Within DFT-HSE06, AlAgS$_{2}$ (P6$_{3}$/mmc, No. 194) is found to have a computed E$_{gap}$ of 2.60 eV. Experimentally, AlAgS2 (I-42d) has a band gap of 3.19 eV (single crystal, 300 K, thermoreflectance).

Within DFT-PBEsol, Au3PSe4 (Pmn21) is found to have a G$_{VRH}$ of 9.84 GPa, a modulus of elasticity (Hill average) of 27.55 GPa, a ν$_{VRH}$ of 0.400, a longitudinal wave speed c$_{L}$ in a polycrystal of 2.647 km s⁻¹, a transverse elastic wave velocity in the polycrystal of 1.083 km s⁻¹ and a Debye temperature from elastic wave velocities of 128.0 K.

GaBaCsCl$_{6}$ (P312, No. 149) was studied in DFT-PBEsol (remark: without LO-TO splitting), where its highest Γ-point phonon frequency equals 267 cm-1.

AuGeTaO$_{5}$ (C2/c, No. 15) was studied in DFT-PBEsol, where its atomic volume equals 14.0 A^3/atom.

Within evGW@r2SCAN, wurtzite AlAs (P63mc) is found to have a computed direct gap E$_{g}$,dir of 2.976 eV. In experiments on AlAs (cubic, F-43m), the smallest direct gap is 2.95 eV.

Within evGW0@PBEsol, YSeO$_{3}$F (P2$_{1}$/m, No. 11) is found to have a computed direct gap E$_{g}$,dir of 6.844 eV.

Zn2GaBiO6 (R3) was studied in DFT-r2SCAN, where its conduction-band effective mass equals 0.20 m_0.

Within DD-PBE0, ferroelectric NaNO$_{2}$ is found to have a computed direct gap E$_{g}$,dir of 7.359 eV. Experiment gives it an optical gap of 3.22 eV (77 K, optical absorption onset).

Within DFT-PBEsol, NaBa$_{2}$O$_{3}$ (Immm, No. 71) is found to have a Debye temperature from elastic wave velocities of 249.1 K.

ordered HfCl$_{2}$I$_{1.5}$Br$_{0.5}$ (P1, No. 1) was studied in HSE06+D3, where its atomic volume equals 35.8 A^3/atom.

Within HSEsol, Pt$_{2}$Nb (I4/mmm, No. 139) is found to have a K$_{0}$ of 281 GPa.

AlFe$_{2}$Zr$_{2}$ (Immm, No. 71) (uniaxial strain ε = -1.5% along [100]) was studied in HSE12, where its computed E$_{gap}$ equals 0.00 eV.

Within rMGGAC, SrCa2N2 (P-3m1) (remark: doubtful: the run may have ended in a false, metastable or unconverged electronic or spin state) is found to have a computed E$_{gap}$ of 2.21 eV.

Mo$_{2}$V$_{3}$ (R-3m, No. 166) (at 3 gigapascals) was studied in SCAN, where its density of electronic states g(E) within roughly 0.2 eV on either side of the Fermi level equals 0.789 states/eV per atom.

Within DFT-PBEsol, Ba2AuP (Fm-3m) is found to have a C$_{44}$ of 21.84 GPa, a ν$_{VRH}$ of 0.260, a longitudinal wave speed c$_{L}$ in a polycrystal of 3.286 km s⁻¹, a transverse elastic wave velocity in the polycrystal of 1.871 km s⁻¹ and a Debye temperature from elastic wave velocities of 201.0 K.

ordered CdSn$_{0.5}$Si$_{0.5}$As$_{2}$ (I-42m, No. 121) (uniaxial strain ε = +3.6% along [100]) was studied in HSE12s, where its E(ε) − E(0) equals 5.609 meV atom⁻¹ and its tension-positive uniaxial stress equals 1.995 GPa.

V$_{4}$SiS$_{8}$ (F-43m, No. 216) was studied in PET-OMat-S (machine-learned potential), where its lowest zone-center optical phonon frequency (negative if imaginary) equals 94.41 cm-1.

Within DFT-r2SCAN, Sc5AgSe8 (F-43m) is found to have an atomic volume of 25.3 A^3/atom.

Within DFT-r2SCAN, M-Ta$_{3}$LiO$_{8}$ is found to have an average distance from Ta to its 6 nearest neighbors of 2.001 Å.

VLiNaKTe$_{4}$ (I-4, No. 82) was studied in DFT (LDA) (remark: doubtful: the gap is so narrow that the bands may be inverted), where its conduction-band effective mass equals 0.46 m_0.

SnZn$_{2}$Ca (Fm-3m, No. 225) was studied in DFT-PBEsol, where its density of electronic states g(E) within roughly 0.2 eV on either side of the Fermi level equals 0.261 states/eV per atom, its G$_{VRH}$ equals 10.39 GPa, its modulus of elasticity (Hill average) equals 29.12 GPa, its Drude plasma energy ħω_p averaged over directions equals 6.091 eV, its (ρλ)_avg over directions equals 13.84 10⁻¹⁶ Ω m² and its ν$_{VRH}$ equals 0.402.

epsilon1-Cu$_{3}$Ge ((010) biaxial strain, ε = +3%) was studied in PET-OMAD-S (machine-learned potential), where its atomic volume equals 12.6 A^3/atom.

Al$_{2}$V$_{3}$Nb$_{3}$ (I4mm, No. 107) was studied in WC, where its density of electronic states g(E) within roughly 0.4 eV on either side of the Fermi level equals 0.832 states/eV per atom.

GeO$_{2}$ (Ama2, No. 40) was studied in HSE06+BSE, where its binding energy of the lowest Q = 0 exciton equals 1.256 eV and its RI at 589 nm (incl. excitons) equals 1.691. Measurements on GeO2 (amorphous) find a refractive index of 1.603 (at 656 nm).